crystal & symmetry & case & expt. & theory & remark & result \\
\hline
Hg₂Cd₂MgS₅ & I4̄m2 & - & - & r2SCAN+D4 & - & calculated minimum direct band gap 1.157 eV \\
Pt6Ni5Zn & Immm & (001) surface, 11.4 Å film & - & DFT-PBEsol & - & net spin moment 0.39 Bohr magnetons per atom \\
AlCoLa₂O₆ & R3̄ & Zn substitutional on Co (ZnCo), 1 in 4 & - & DFT-PBEsol & - & net spin magnetization integrated over the cell 1 μB; maximum site-projected spin moment 0.259 μB \\
SrSeO₄ & P2₁/c & - & volume 14.52 Å³/atom (diffraction) & MACE-MPA-0 (machine-learned potential) & - & volume 15.5 Å³ per atom \\
MnFe & P-3m1 & (10-10) surface, 4.2 Å film & - & PBEsol+SOC & doubtful & vacuum work function 4.77 eV \\
(101̄1)-oriented Zn₆Mg₆Ca surface & P6/mmm & 12.6 Å film & - & r2SCAN+D3(BJ)-ATM & doubtful & density of states within about 0.2 eV of the Fermi energy 0.321 states/eV per atom \\
D022 TaPd3 & I4/mmm & Ag substituting for Ta, 1 in 9 & - & PET-OMat-S (machine-learned potential) & - & energy of substitution 1.09 eV \\
Cu3Sn & P63/mmc & (11-20) surface, 11.0 Å film & - & DFT-PBEsol & - & vacuum work function 4.62 eV \\
Ga₂AgSe₄ & P4̄2m & neutral Ga-site vacancy (VGa), 28-atom cell, from the pure elements & - & DFT-r2SCAN & - & energy of formation 4.02 eV \\
NbBaP₂O₈ & C2/m & neutral O self-interstitial (Oᵢ), 36-atom cell, from the pure elements & - & MACE-MPA-0 (machine-learned potential) & - & energy of formation -2.48 eV \\
NbRh5 & - & (100) film, about 8 Å thick & - & DFT-PBEsol & - & density of states within about 0.2 eV of the Fermi energy 1.349 states/eV per atom \\
Ta₂MgO₆ & C2/m & - & - & DFT-PBEsol & - & formation energy per atom -2.87 eV per atom \\
(0 0 1)-oriented WLiNa₃O₅ surface & P1̄ & 14.1 Å film & - & DFT-HSE06 & - & calculated E_gap 4.81 eV \\
(101̄0)-oriented Mo₂W₃Nb₄ surface & P3̄m1 & 15.6 Å film & - & DFT-HSE06 & - & density of states within about 0.2 eV of the Fermi energy 0.612 states/eV per atom \\
Mo₄Ti₃HfC₈ & P2/m & neutral C-site vacancy (VC) (site 3 of 3), 32-atom cell, from the pure elements & - & DFT-HSE06 & doubtful: it includes the strain energy of another functional's geometry & energy of formation -0.41 eV \\
(1 0 1)-oriented Fe₂BaSi₂ surface & I4/mmm & 11.4 Å film & - & DFT-HSE06 & - & density of states within about 0.2 eV of the Fermi energy 0.311 states/eV per atom; spin polarisation in the vicinity of the Fermi level 39.43 %; maximum site-projected spin moment 2.882 μB \\
Ni₂SmSb₂ & P4/nmm & - & - & DFT-HSE06 & not the ground state & net spin moment 1.26 Bohr magnetons per atom \\
Tl5BiSe4 & C2/m & - & - & DFT-r2SCAN & - & formation energy per atom -0.45 eV per atom \\
Al₅InP₂As₄ & P1 & S substitutional on As (SAs) (site 1 of 4), 1 in 8 & - & r2SCAN+D3(BJ) & - & calculated largest gap near E_F 1.816 eV; calculated energy of the lowest unoccupied state relative to the highest occupied state 0.000 eV \\
(0 1 0)-oriented ReUB₄ surface & Cmmm & 4.6 Å film & - & DFT-HSE06 & - & vacuum work function 3.24 eV \\
(112̄0)-oriented ZnHgSSe surface & R3m & 4.0 Å film & - & DFT-PBEsol & - & E_vac − E_VBM 5.77 eV \\
Ga₃NiIr₂Ti₃ & P6̄2m & - & - & MACE-MPA-0 (machine-learned potential) & - & bulk modulus B_0 146 GPa \\
(112̄0)-oriented AlIn₃O₆ surface & P6̄m2 & 3.4 Å film & - & DFT (LDA) & - & electron affinity 5.14 eV \\
Hg₄Cd₂Se₃Te₃ & Cm & neutral Se-on-Te antisite defect (SeTe) (next to 1 Cd and 3 Hg), 36-atom cell, from the pure elements & - & rMS-RPBEl & doubtful: it includes the strain energy of another functional's geometry & energy of formation -0.01 eV \\
Hf9Zr3N5F & P1 & far pair & - & r2SCAN-L & - & density of states within about 0.4 eV of the Fermi energy 0.558 states/eV per atom \\
(0 0 1)-oriented Pt₂Ca₅ surface & C2/c & 3.7 Å film & - & DFT-PBEsol & - & density of states within about 0.2 eV of the Fermi energy 0.492 states/eV per atom \\
Ta5Nb4Pt & P4/mmm & (101) surface, 9.6 Å film & - & DFT-r2SCAN & - & γ_surf 2.69 J m-2 \\
AuNb₂Ta₃ & P4/mmm & neutral Au-site vacancy (VAu), 24-atom cell, from the pure elements & - & DFT-HSE06 & doubtful: it includes the strain energy of another functional's geometry & energy of formation 2.29 eV \\
(101̄0)-oriented Al₂GaC surface & P6₃/mmc & 7.9 Å film & - & DFT-PBEsol & doubtful & vacuum work function 4.20 eV \\
V3GaO8 & Cm & - & - & PBE0 & doubtful & calculated largest gap near E_F 1.454 eV; calculated energy of the lowest unoccupied state relative to the highest occupied state 1.454 eV \\
(0 0 1)-oriented SrRbCl₃ surface & Pnma & 7.6 Å film & - & r2SCAN+SOC & - & calculated minimum direct band gap 5.267 eV \\
Hf3Rh4Pt & P4/mmm & - & - & DFT-r2SCAN & - & density of states within about 0.4 eV of the Fermi energy 0.373 states/eV per atom \\